Formula & Space group & System & experimental value & Theory & Average volume per atom [Å3/atom] \\
\hline
Cu$_2$EuBaSe$_2$F$_2$ & P4mm & ε$_{biax}$ = -1% in the (001) plane & - & PET-OMat-S (machine-learned potential) & 19.3 \\
TiMnCoGa intermetallic & F-43m & - & - & MACE-MPA-0 (machine-learned potential) & 12.7 \\
Al4Co5 & I4/mmm & - & - & PBEsol & 11.6 \\
Si$_3$GeC$_4$ & Cm & ordered Cm structure with 33% unlike-atom pairs & - & HSE06 & 10.7 \\
AlAsO4 & C2221 & -2% biaxial strain in the (001) plane & unstrained AlAsO4 (P3121): volume 13.66 Å³/atom (diffraction) & HSE06 & 15.5 \\
Co4Ni & Immm & -0.8% biaxial strain in the (100) plane & - & BEEF-vdW & 10.9 \\
MgAl2PbO6 & R3 & - & - & HSE06 & 10.0 \\
CuMnO2 & P-1 & -1% biaxial strain in the (001) plane & unstrained CuMnO2 (C2/m): volume 11.38 Å³/atom (diffraction) & r2SCAN & 11.3 \\